Task: estimate the PBE+rVV10L result for B2 WMo (Pm-3m).
Answer: near-Fermi-level density of states (DOS, window half-width ≈ 0.2 eV) 0.520 states/eV per atom

Task: estimate the DFT (PBEsol) result for ordered Ba₀.₅Sr₀.₅GeO₃ (#123).
Answer: near-Fermi-level density of states (DOS, window half-width ≈ 0.2 eV) 0.023 states/eV per atom

Q: What does revPBE give for NiSbSe₄ (#10) (+1.5% biaxial strain in the (001) plane)?
A: The near-Fermi-level density of states (DOS, window half-width ≈ 0.2 eV) is 0.552 states/eV per atom, the total energy per atom referenced to zero strain is 2.379 meV atom⁻¹ and the average in-plane stress (tensile positive) is 0.989 GPa.

Q: What does DFT (PBE) give for a two-dimensional crystal of TiOCl (+2.4% biaxial strain in its plane)?
A: The near-Fermi-level density of states (DOS, window half-width ≈ 0.2 eV) is 0.530 states/eV per atom.

Q: What does DFT (PBEsol) give for PtCoO2 (R-3m) (-1.5% uniaxial strain along [11-20])?
A: The near-Fermi-level density of states (DOS, window half-width ≈ 0.2 eV) is 0.209 states/eV per atom and the uniaxial stress (+ tensile, − compressive) is -4.467 GPa.

Q: What does DFT (PBE) give for PtNiSi₂ (#31)?
A: The near-Fermi-level density of states (DOS, window half-width ≈ 0.2 eV) is 0.271 states/eV per atom.

Q: What does rev-vdW-DF2 give for SnSTe (#160) (on the lattice of ReSTe)?
A: The near-Fermi-level density of states (DOS, window half-width ≈ 0.2 eV) is 0.451 states/eV per atom and the avg. Fermi velocity v_F is 8.560 10⁵ m/s.

Task: estimate the DFT (PBEsol) result for fcc Al.
Answer: near-Fermi-level density of states (DOS, window half-width ≈ 0.2 eV) 0.399 states/eV per atom, avg. Fermi velocity v_F 14.97 10⁵ m/s, G_VRH 32.83 GPa, Young's modulus (Voigt–Reuss–Hill average) 86.98 GPa, single-crystal elastic constant C11 119.7 GPa and single-crystal elastic constant C44 36.77 GPa
In the lab, Al (Fm-3m) shows a shear modulus of 26 GPa (typical value), a Young's modulus of 70 GPa (fcc), a C11 of 106.75 GPa (single crystal, 298 K) and a C44 of 28 GPa (fcc).

Task: estimate the DFT-LDA result for WPtS2Se2 (P-3m1) (remark: doubtful).
Answer: near-Fermi-level density of states (DOS, window half-width ≈ 0.2 eV) 0.203 states/eV per atom

Task: estimate the DFT (PBEsol) result for Si₃Ge₂Sn (#156) (+1% uniaxial strain along [1-100]).
Answer: near-Fermi-level density of states (DOS, window half-width ≈ 0.2 eV) 0.077 states/eV per atom

Task: estimate the DFT (PBE) result for ZrGeSi (#43) (at 1.5 GPa).
Answer: near-Fermi-level density of states (DOS, window half-width ≈ 0.2 eV) 0.327 states/eV per atom

Task: estimate the PW91 result for MnTe (#194) (remark: doubtful).
Answer: near-Fermi-level density of states (DOS, window half-width ≈ 0.2 eV) 0.458 states/eV per atom

Q: What does r2SCAN meta-GGA give for RuCuAl4 (P4/mmm) (-1% biaxial strain in the (001) plane)?
A: The near-Fermi-level density of states (DOS, window half-width ≈ 0.2 eV) is 0.311 states/eV per atom, the total energy per atom referenced to zero strain is 2.224 meV atom⁻¹ and the average in-plane stress (tensile positive) is -2.324 GPa.

Task: estimate the rev-vdW-DF2 result for ordered Hf₀.₅Zr₀.₅Se₁.₅Te₀.₅ (#156) (+1% biaxial strain in the (0001) plane, other dimensions held).
Answer: near-Fermi-level density of states (DOS, window half-width ≈ 0.2 eV) 0.192 states/eV per atom

Q: What does r2SCAN meta-GGA give for Ga2NP (P3m1) (-1.5% biaxial strain in the (0001) plane, other dimensions held)?
A: The near-Fermi-level density of states (DOS, window half-width ≈ 0.2 eV) is 0.069 states/eV per atom.

Q: What does DFT (PBEsol) give for CdMn3Te4 (P-3m1) (at 1.5 GPa) (remark: doubtful)?
A: The near-Fermi-level density of states (DOS, window half-width ≈ 0.2 eV) is 0.182 states/eV per atom and the spin polarisation of the electronic states near the Fermi level is 7.29 %.

Q: What does rev-vdW-DF2 give for MoAs (#109)?
A: The near-Fermi-level density of states (DOS, window half-width ≈ 0.2 eV) is 0.739 states/eV per atom and the avg. Fermi velocity v_F is 3.319 10⁵ m/s.

Task: estimate the MS2 result for TiHfCN (#160).
Answer: near-Fermi-level density of states (DOS, window half-width ≈ 0.2 eV) 0.274 states/eV per atom and avg. Fermi velocity v_F 7.109 10⁵ m/s

Q: What does DFT (PBE) give for Ni₃PSn₂Cl (#160) (-1% uniaxial strain along [11-20])?
A: The near-Fermi-level density of states (DOS, window half-width ≈ 0.2 eV) is 0.492 states/eV per atom, the total energy per atom referenced to zero strain is 0.439 meV atom⁻¹ and the uniaxial stress (+ tensile, − compressive) is -0.778 GPa.

Task: estimate the vdW-DF-cx result for ZnNTe3 (C2/m).
Answer: near-Fermi-level density of states (DOS, window half-width ≈ 0.2 eV) 0.511 states/eV per atom

Task: estimate the WC result for Mo2RhCoAl4 (R-3m) (at 12 GPa).
Answer: near-Fermi-level density of states (DOS, window half-width ≈ 0.2 eV) 1.179 states/eV per atom, spin polarisation of the electronic states near the Fermi level -53.55 % and maximum local spin moment 0.900 Bohr magnetons

Q: What does DFT (PBE) give for HgSb₃ (#221) (remark: doubtful)?
A: The near-Fermi-level density of states (DOS, window half-width ≈ 0.2 eV) is 0.715 states/eV per atom and the avg. Fermi velocity v_F is 5.447 10⁵ m/s.

Task: estimate the DFT (PBEsol) result for AlB2-type TiB2 (P6/mmm) (at 4 GPa).
Answer: near-Fermi-level density of states (DOS, window half-width ≈ 0.2 eV) 0.123 states/eV per atom

Task: estimate the SCAN result for ordered Ga₀.₅Al₀.₅Sb (#12) (-2% biaxial strain in the (001) plane) (remark: doubtful: the k-mesh, or the interpolation on it, may be too coarse).
Answer: near-Fermi-level density of states (DOS, window half-width ≈ 0.2 eV) 0.342 states/eV per atom and avg. Fermi velocity v_F 10.02 10⁵ m/s

Q: What does LAK give for Hf2TiMoN4 (P4mm) (at 3 GPa)?
A: The near-Fermi-level density of states (DOS, window half-width ≈ 0.2 eV) is 0.457 states/eV per atom.

Task: estimate the DFT (PBEsol) result for VMoO₅ (#38) (on the lattice of NbMoO5).
Answer: near-Fermi-level density of states (DOS, window half-width ≈ 0.2 eV) 0.350 states/eV per atom, spin polarisation of the electronic states near the Fermi level 63.04 % and maximum local spin moment 0.649 Bohr magnetons
As measured, unstrained VMoO5 (P4/n) has an ordered moment of 0.41 μB (for V, 2 K, neutron powder diffraction).

Q: What does vdW-DF give for TiWO₅ (#38) (-4.5% biaxial strain in the (100) plane, other dimensions held)?
A: The near-Fermi-level density of states (DOS, window half-width ≈ 0.2 eV) is 0.105 states/eV per atom.

Task: estimate the DFT (PBE) result for CsCl-type CuZr.
Answer: near-Fermi-level density of states (DOS, window half-width ≈ 0.2 eV) 1.406 states/eV per atom and avg. Fermi velocity v_F 2.920 10⁵ m/s

Task: estimate the vdW-DF-cx result for rock-salt ZrN (#225).
Answer: near-Fermi-level density of states (DOS, window half-width ≈ 0.2 eV) 0.333 states/eV per atom and avg. Fermi velocity v_F 10.19 10⁵ m/s

Task: estimate the LAK result for SrPbNb₂O₆ (#123) (+3% biaxial strain in the (001) plane).
Answer: near-Fermi-level density of states (DOS, window half-width ≈ 0.2 eV) 0.330 states/eV per atom

Task: estimate the LDA (VWN) result for TaIrCo₂ (#123) (at 15 GPa).
Answer: near-Fermi-level density of states (DOS, window half-width ≈ 0.2 eV) 0.764 states/eV per atom and avg. Fermi velocity v_F 3.350 10⁵ m/s

Task: estimate the DFT (PBE) result for Rb₂CdSnBr₆ (#123).
Answer: near-Fermi-level density of states (DOS, window half-width ≈ 0.2 eV) 0.009 states/eV per atom